{"formula": "chalcopyrite zinc germanium nitride", "case": "under biaxial strain of -0.5% in the (001) plane", "xc": "DFT (r2SCAN)", "average volume per atom [Å³/atom]": 11.3, "measured": "unstrained ZnGeN2 (Pna21): volume 11.40 Å³/atom (diffraction)"}
{"formula": "Pd2SiGeS6", "sg": "Cm", "xc": "rVV10", "average volume per atom [Å³/atom]": 21.6}
{"formula": "GeTa2", "sg": "I4/mcm", "xc": "MACE-MPA-0 (machine-learned potential)", "average volume per atom [Å³/atom]": 16.9}
{"formula": "HgSTe2Zn2", "sg": "Imm2", "xc": "HISS", "average volume per atom [Å³/atom]": 27.2}